First-principles data

PrB2C2 (P4/mbm) by r2SCAN (remark: 4f levels left out) → calculated E$_{g}$ 0.00 eV
rubidium potassium terbium chloride (RbK₂TbCl₆) (R3) by HSE06 (remark: 4f levels left out) → calculated E$_{g}$ 6.64 eV
Zn2SeBr2 (P-4m2) by DD-RSH-CAM with spin-orbit coupling → calculated E$_{g}$ 4.28 eV
Hg$_{2}$P$_{2}$Se$_{6}$ (R$\bar{3}$) by HSE06+D3 → calculated E$_{g}$ 1.70 eV
SbAs$_{3}$S$_{6}$ (P$\bar{1}$) by HSE06 → calculated E$_{g}$ 2.57 eV
wurtzite lithium bromide (P6$_{3}$mc) by HSE06 → calculated E$_{g}$ 6.22 eV [measured: LiBr (NaCl structure, Fm-3m): band gap 7.6 eV]
Zn2SnGeO6 (R3) by HSE06 → calculated E$_{g}$ 3.77 eV
Na$_{3}$BiO$_{4}$ (P2/c) by HSE06 → calculated E$_{g}$ 2.62 eV [measured: band gap 2.61 eV (monoclinic, powder)]